crystal & symmetry & system & method & volume per atom [Å³ per atom] & measured \\
\hline
MgCdZnO3 & P3m1 & +0.75% uniaxial strain along [1-100] & r2SCAN-L & 13.4 & - \\
cubic TaNiGa & F-43m & -1% biaxial strain parallel to (001) & TPSS & 15.3 & - \\
trigonal SrRhO6I & P312 & - & SevenNet-l3i5 (machine-learned potential) & 14.6 & - \\
YHBr2 & P63/mmc & +2.4% biaxial strain in the (0001) plane & HSE06+D3 & 23.4 & - \\
monoclinic Ga6Sb3Se2S & C2/m & - & PBEsol & 21.1 & - \\
monoclinic Zr3Ti6CN2 & C2/m & - & HISS & 15.2 & - \\
Fr2Rb2CuAg3Te4 & Cm & - & r2SCAN+rVV10 & 34.9 & - \\
monoclinic In2AlGaSbAs3 & Cm & - & PBEsol & 26.8 & - \\
monoclinic sulfur mononitride & P21/c & - & PBEsol+D4 & 15.2 & - \\
tetragonal Zr2HfIn3 & P4/mmm & - & LDA & 20.4 & - \\
CaSnSeO6 & P312 & - & r2SCAN & 12.6 & - \\
tetragonal LaTiSi & P4/nmm & - & optB86b-vdW & 22.2 & - \\
tetragonal CaAgSn3 & I4mm & - & r2SCAN & 27.4 & - \\
hexagonal La2Pd2SiAs & P-6m2 & - & PBEsol & 21.8 & - \\
rhombohedral Zr2InAs & R3m & - & mBEEF & 22.1 & - \\
tetragonal gallium phosphide & I4mm & - & r2SCAN & 18.0 & GaP (F-43m): volume = 20.24 Å³/atom (diffraction) \\